Compound	Symmetry	System	Theory	Result	measured
Ho5SiS5	C2/m	-	r2SCAN	formation enthalpy -2.13 eV atom⁻¹	-
BaCaTi2O6	Amm2	-	HSE06	calculated lowest direct bandgap 4.52 eV; calculated band gap with SOC 3.73 eV; ρ 4.80 g/cm3; formation energy ΔEcp relative to the most competing phases 22 meV atom⁻¹	-
BeAl2SiN4	Pmn21	-	r2SCAN	formation enthalpy -1.49 eV atom⁻¹	-
Sc4PtZn3	Pmmm	-	r2SCAN	modulus of rigidity 53 GPa; E-modulus 133 GPa	-
MgHgSi2P4	I-4	-	Boltzmann equation in r²SCAN	relative coherence contribution to the lattice thermal conductivity at 300 K (BTE, r2SCAN) 1.66 %; κL anisotropy (max/min) at 300 K from the r²SCAN phonon BTE 1.10; 300 K lattice thermal conductivity (LTC) in the lowest-κ direction from r2SCAN Boltzmann transport calculations 6.70 W/m·K; mean phonon Γ/ω at 300 K (r2SCAN BTE) 1.17 %; lattice thermal conductivity (κxx + κyy + κzz)/3 at 300 K in r2SCAN 7.16 W/m·K	-
TlY5Se4	I4/m	-	r²SCAN+rVV10	magnetic moment 0.00 μB per atom	-
low cristobalite (silicon dioxide)	-	-	r²SCAN+rVV10	average volume per atom 13.5 Å^3/atom	volume 14.36 Å³/atom (301 K, diffraction)
ScFe10Si2	Immm	-	r2SCAN	B0 149 GPa	-
SrPrIr4	F-43m	-	anisotropic Eliashberg theory in r²SCAN	superconducting transition temperature from anisotropic Eliashberg theory with the r2SCAN functional 15.0 K	-
Nb3SiC	Cmcm	compare: mixture	RPBE	GGA-RPBE atomic volume 14.69 Å^3/atom; energy of formation E_f at the RPBE level -0.631 eV atom⁻¹	-
C6O3N6	P212121	-	r²SCAN+rVV10	magnetic moment 0.00 μB per atom	-
rutile germania	-	-	r²SCAN, quasi-harmonic to first order	r²SCAN linear thermal expansion coefficient αc at 300 K 2.2 10⁻⁶/K	linear thermal expansion coefficient 1.61 10⁻⁶/K (tetragonal, along c, 300 K)